Simulation summary

We ran SevenNet-0 (machine-learned potential) on CuInSn2O6 (Amm2) and found that its volume is 13.7 Å³/atom.
We ran PBEsol on magnesium germanium nitride (P3m1) and found that its volume is 12.0 Å³/atom.
We ran LDA on ZrTi3Si4 (Pm) and found that its volume is 14.9 Å³/atom.
When cubic SrTiO3 (Pm-3m) is calculated with r2SCAN+D3(BJ), the volume is 11.8 Å³/atom. In experiments on SrTiO3 (Pm-3m), the volume is 11.91 Å³/atom (diffraction).
When KCs3BrICl2 (P4/mmm) is calculated with LDA, the volume is 40.3 Å³/atom.
We ran optB88-vdW on NaCl-type silver(I) fluoride and found that its volume is 15.5 Å³/atom. In experiments on it, the volume is 14.89 Å³/atom (diffraction).
When antimony sulfoiodide (P2_1/m) is calculated with PBE+D3(BJ), the volume is 31.6 Å³/atom. Measurements on SbSI (Pnma) find a volume of 29.73 Å³/atom (diffraction).
When L21 FeCo2In (uniaxially strained by -1% along [111]) is calculated with PBEsol, the volume is 12.7 Å³/atom. When unstrained FeCo2In (Fm-3m) is measured, the volume is 11.67 Å³/atom (diffraction).
When HfZrGe2O8 (C2/m) (uniaxially strained by +1% along [010]) is calculated with PBE, the volume is 11.4 Å³/atom.
When NaCl-type gadolinium nitride (under 12 GPa pressure) is calculated with SevenNet-l3i5 (machine-learned potential), the volume is 14.5 Å³/atom. In the lab, GdN (Fm-3m) at ambient pressure shows a volume of 15.62 Å³/atom (diffraction).
We ran PET-OMat-S (machine-learned potential) on In3Ga2Al2As7 (R3m) (+0.5% biaxial strain in the (0001) plane) and found that its volume is 26.4 Å³/atom.
When lithium aluminum oxide (R-3m) is calculated with PBE+U, the volume is 10.2 Å³/atom. When LiAlO2 (P41212) is measured, the volume is 10.52 Å³/atom (diffraction).
When CuNbP2 (R-3m) is calculated with PBEsol, the volume is 14.6 Å³/atom.
When Sc2InBN4 (P3m1) is calculated with PBE, the volume is 13.1 Å³/atom.
When TaReS3Se (P3m1) is calculated with PBE+D3(BJ), the volume is 18.6 Å³/atom.
We ran PBE on Y5Ni2Bi (I4/mcm) and found that its volume is 25.1 Å³/atom.
When TiTaC2 (P4/mmm) is calculated with r2SCAN+rVV10, the volume is 10.6 Å³/atom.
When CdHgS2 (P3m1) (uniaxially strained by +1% along [0001]) is calculated with PBE, the volume is 26.8 Å³/atom.
We ran rev-vdW-DF2 on SnGeSe2 (Pmc21) (-1.5% biaxial strain in the (001) plane) and found that its volume is 24.7 Å³/atom.
We ran PBEsol on Ag2CoAl (P3m1) (at 2.5 GPa) and found that its volume is 14.3 Å³/atom.
When Hf3W3Al2C4 (P3m1) is calculated with SevenNet-l3i5 (machine-learned potential), the volume is 14.0 Å³/atom.
When sodium chloride is calculated with PET-MAD-S 1.6 (machine-learned potential), the volume is 22.0 Å³/atom. In experiments on it, the volume is 22.42 Å³/atom (295 K, diffraction).
When MnB2 (P6/mmm) (+1.5% biaxial strain in the (0001) plane) is calculated with SevenNet-l3i5 (machine-learned potential), the volume is 7.5 Å³/atom. Experimentally, unstrained MnB2 (P6/mmm) has a volume of 7.92 Å³/atom (diffraction).
When MoCo2B4 (Immm) (uniaxially strained by -3% along [001]) is calculated with PET-OMat-S (machine-learned potential), the volume is 8.1 Å³/atom. When unstrained MoCo2B4 (Immm) is measured, the volume is 8.34 Å³/atom (diffraction).
When Sn4GeSi7 (Cm) (uniaxially strained by -2% along [010]) is calculated with LDA, the volume is 23.6 Å³/atom.
When TaWRe (Amm2) is calculated with MACE-MPA-0 (machine-learned potential), the volume is 16.3 Å³/atom.
We ran PBEsol on Cd2MnO4 (Fmmm) (under 5 GPa pressure) and found that its volume is 10.9 Å³/atom.
When CdZnSeTe (P3m1) (+1% biaxial strain parallel to (0001)) is calculated with LDA, the volume is 27.2 Å³/atom.
When B2 CuZr (-1.5% biaxial strain parallel to (111)) is calculated with SevenNet-0 (machine-learned potential), the volume is 17.3 Å³/atom.
When MgZnO2 (P3m1) (uniaxially strained by -1.5% along [1-100]) is calculated with PET-OMAD-S (machine-learned potential), the volume is 11.8 Å³/atom.
When Ca2NH (P-3m1) (-1% uniaxial strain along [0001]) is calculated with PET-OMat-S+D3(BJ) (machine-learned potential), the volume is 15.5 Å³/atom. In experiments on unstrained Ca2NH (Fd-3m), the volume is 16.28 Å³/atom (293 K, diffraction).
When PbSiAs2 (R3m) (at 6 GPa) is calculated with LDA, the volume is 21.6 Å³/atom.